| Crystal | Space group | System | observed | Functional | Remark | Calculated direct gap Eg,dir [eV] |
|---|---|---|---|---|---|---|
| In2SeS | Pmn21 | - | - | HSE06@PBE | - | 1.987 |
| Ga2PAs | P3m1 | +3% biaxial strain in the (0001) plane | GaP0.5As0.5 (alloy, F-43m): smallest direct gap = 2.04 eV (polycrystal, 1e+17 carriers per cm³, 300 K, electroreflectance) | WC+SOC | - | 0.323 |
| SnGe3O8 | P2 | +2% uniaxial strain along [001], other dimensions held | - | PBEsol+D3(BJ) | - | 1.319 |
| Rb3Bi | Fm-3m | at 2 GPa | - | hybrid DFT (HSE06) | - | 1.331 |
| C | Fd-3m | - | smallest direct gap = 7.5 eV (diamond, approximate) | LDA (VWN) | - | 5.543 |
| LiInO2 | P3m1 | on the lattice of LiGaO2 | - | HSE06@PBE | - | 1.945 |
| AlGa3N4 | P3m1 | -2.25% uniaxial strain along [11-20], other dimensions held | AlGa3N4 (alloy, P63mc): band gap = 3.95 eV (film, 106 nm, 300 K, spectroscopic ellipsometry) | HSE06@PBE | - | 3.711 |
| CuAu-ordered GaAlN2 | - | - | - | GW (G0W0 from PBE) | - | 4.085 |
| SnSSe | - | nanosheet, -0.8% biaxial strain in its plane | - | hybrid DFT (HSE06) | - | 2.226 |
| Ga2SeS | - | sheet | - | HSE06@PBE | - | 3.358 |
| Al3Ga2As3Sb2 | R3m | - | - | HSEsol | - | 0.515 |
| CdTiO3 | Imma | - | CdTiO3 (Pnma): band gap = 2.8 eV (powder, diffuse reflectance) | DFT (LDA) | - | 1.972 |
| TaNbV2O10 | P4 | - | - | DFT (LDA) | - | 1.731 |
| HfSi2O6 | C2 | - | - | GLLB-SC | - | 9.304 |
| InTe | - | nanosheet, -1% biaxial strain in its plane | - | DFT (LDA) | - | 1.848 |
| Sc2GaN3 | P-3m1 | on the lattice of Sc2AlN3 | - | DFT-PBE | - | 1.933 |
| WMoSe2Te2 | P-6m2 | +0.5% biaxial strain in the (0001) plane | - | PBE+D3(BJ) | - | 0.486 |
| Pb2SSe | R-3m | - | PbS0.5Se0.5 (alloy, Fm-3m): band gap = 0.33 eV (300 K) | DFT-PBE | - | 0.431 |
| GeCS4 | I-4 | on the lattice of GeSiS4 | - | PBE0@PBE | - | 3.807 |
| YLu2ScO6 | R3 | - | - | LAK | - | 4.702 |
| CsKSnCl6 | F-43m | -0.8% uniaxial strain along [001] | - | DFT-PBE | - | 2.468 |
| Sc4In3N7 | R-3m | +2% biaxial strain in the (0001) plane, other dimensions held | - | DFT-PBEsol | - | 1.509 |
| demicheleite-(Br) (BiSBr) | - | +3.6% uniaxial strain along [010], other dimensions held | BiSBr (Pnma): smallest direct gap = 2.03 eV (film, photothermal deflection spectroscopy) | r2SCAN+D3(BJ) | - | 2.256 |
| TaNbP2 | Imm2 | +3% biaxial strain in the (001) plane, other dimensions held | - | hybrid DFT (HSE06) | doubtful: the step to a band edge, which was taken from another method's bands, may not hold here | 0.174 |